{"compound": "rutile FeF2", "space_group": "P42/mnm", "expt.": "C33 = 184 GPa (1.5 K)", "method": "RPBE", "elastic stiffness c33 [GPa]": 123, "elastic stiffness c44 [GPa]": 29.4, "elastic stiffness c66 [GPa]": 60.7}
{"compound": "neodymium phosphate (NdPO4)", "space_group": "P2_1/c", "method": "BEEF-vdW", "elastic stiffness c33 [GPa]": 162, "elastic stiffness c44 [GPa]": 51.7, "elastic stiffness c66 [GPa]": 50.0}
{"compound": "LaRu4Sb12", "space_group": "Im-3", "method": "BEEF-vdW", "elastic stiffness c33 [GPa]": 175, "elastic stiffness c44 [GPa]": 37.0, "elastic stiffness c66 [GPa]": 37.0}
{"compound": "inyoite (CaB3O3(OH)5·4H2O)", "method": "revTPSS", "elastic stiffness c33 [GPa]": 46.9, "elastic stiffness c44 [GPa]": 17.1, "elastic stiffness c66 [GPa]": 14.8}
{"compound": "cubic BaTiO3", "space_group": "Pm-3m", "expt.": "C44 = 119 GPa (cubic)", "method": "AM05", "elastic stiffness c33 [GPa]": 308, "elastic stiffness c44 [GPa]": 125, "elastic stiffness c66 [GPa]": 125}
{"compound": "Nb4AlC3 MAX phase", "method": "r²SCANh", "elastic stiffness c33 [GPa]": 366, "elastic stiffness c44 [GPa]": 175, "elastic stiffness c66 [GPa]": 162}
{"compound": "rock-salt cesium fluoride", "expt.": "C44 = 7.03 GPa (NaCl structure, single crystal, 298 K, adiabatic, ultrasonic)", "method": "optB86b-vdW", "elastic stiffness c33 [GPa]": 53.9, "elastic stiffness c44 [GPa]": 6.9, "elastic stiffness c66 [GPa]": 6.9}
{"compound": "wolframite-type indium tantalate", "method": "vdW-DF2", "elastic stiffness c33 [GPa]": 265, "elastic stiffness c44 [GPa]": 72.0, "elastic stiffness c66 [GPa]": 56.6}
{"compound": "α-tin selenide", "method": "vdW-DF-cx", "elastic stiffness c33 [GPa]": 46.1, "elastic stiffness c44 [GPa]": 44.7, "elastic stiffness c66 [GPa]": 17.7}
{"compound": "alunite (KAl3(SO4)2(OH)6)", "method": "r²SCAN", "elastic stiffness c33 [GPa]": 71.2, "elastic stiffness c44 [GPa]": 44.8, "elastic stiffness c66 [GPa]": 72.6}
{"compound": "ilmenite-type magnesium metasilicate", "expt.": "C33 = 368 GPa (single crystal, Brillouin spectroscopy at room conditions), C44 = 106 GPa (ilmenite, single crystal), C66 = 152 GPa (ilmenite, single crystal)", "method": "LAK", "elastic stiffness c33 [GPa]": 387, "elastic stiffness c44 [GPa]": 109, "elastic stiffness c66 [GPa]": 161}
{"compound": "aragonite-type strontium carbonate", "method": "vdW-DF3-opt2", "elastic stiffness c33 [GPa]": 107, "elastic stiffness c44 [GPa]": 38.1, "elastic stiffness c66 [GPa]": 27.4}
{"compound": "α-lithium iridate", "space_group": "C2/m", "method": "revPBE", "elastic stiffness c33 [GPa]": 174, "elastic stiffness c44 [GPa]": 42.2, "elastic stiffness c66 [GPa]": 61.7}
{"compound": "thallium arsenic selenide (Tl3AsSe3)", "space_group": "R3m", "expt.": "C33 = 37.2 GPa (acoustic velocity), C44 = 8.15 GPa (acoustic velocity)", "method": "r²SCAN", "elastic stiffness c33 [GPa]": 25.6, "elastic stiffness c44 [GPa]": 6.1, "elastic stiffness c66 [GPa]": 5.0}
{"compound": "antifluorite sodium sulfide", "expt.": "C44 = 21.3 GPa (antifluorite)", "method": "AM05", "elastic stiffness c33 [GPa]": 53.4, "elastic stiffness c44 [GPa]": 17.1, "elastic stiffness c66 [GPa]": 17.1}
{"compound": "NiSO4·H2O", "space_group": "C2/c", "method": "GGA-PBEsol", "elastic stiffness c33 [GPa]": 101, "elastic stiffness c44 [GPa]": 37.4, "elastic stiffness c66 [GPa]": 30.5}
{"compound": "hexagonal cadmium sulfide", "expt.": "C33 = 93.8 GPa (hexagonal, class 6mm), C44 = 15 GPa (hexagonal, class 6mm), C66 = 16.3 GPa", "method": "OFR2", "elastic stiffness c33 [GPa]": 92.3, "elastic stiffness c44 [GPa]": 14.0, "elastic stiffness c66 [GPa]": 15.6}
{"compound": "CeRu2Si2", "space_group": "I4/mmm", "expt.": "C33 = 121.5 GPa (tetragonal ThCr2Si2-type, 300 K, elastic constants reported in earlier work)", "method": "AM05", "elastic stiffness c33 [GPa]": 247, "elastic stiffness c44 [GPa]": 76.6, "elastic stiffness c66 [GPa]": 123}
{"compound": "smithsonite (ZnCO3)", "space_group": "R-3c", "method": "HSE06", "elastic stiffness c33 [GPa]": 157, "elastic stiffness c44 [GPa]": 41.4, "elastic stiffness c66 [GPa]": 69.7}
{"compound": "neodymium hexaboride (NdB6)", "space_group": "Pm-3m", "expt.": "C44 = 59 GPa (single crystal, 200 K, ultrasonic)", "method": "BEEF-vdW", "elastic stiffness c33 [GPa]": 461, "elastic stiffness c44 [GPa]": 65.5, "elastic stiffness c66 [GPa]": 65.5}
{"compound": "rock-salt sodium bromide", "space_group": "Fm-3m", "expt.": "C44 = 10.7 GPa (4.2 K)", "method": "HSE06", "elastic stiffness c33 [GPa]": 40.9, "elastic stiffness c44 [GPa]": 10.3, "elastic stiffness c66 [GPa]": 10.3}
{"compound": "PbHfO3", "space_group": "Pbam", "method": "RPBE", "elastic stiffness c33 [GPa]": 214, "elastic stiffness c44 [GPa]": 68.0, "elastic stiffness c66 [GPa]": 67.2}
{"compound": "γ'-molybdenum monocarbide", "space_group": "P6_3/mmc", "method": "LAK", "elastic stiffness c33 [GPa]": 482, "elastic stiffness c44 [GPa]": 127, "elastic stiffness c66 [GPa]": 182}
{"compound": "C15 CaAl2", "space_group": "Fd-3m", "method": "AM05", "elastic stiffness c33 [GPa]": 122, "elastic stiffness c44 [GPa]": 45.0, "elastic stiffness c66 [GPa]": 45.0}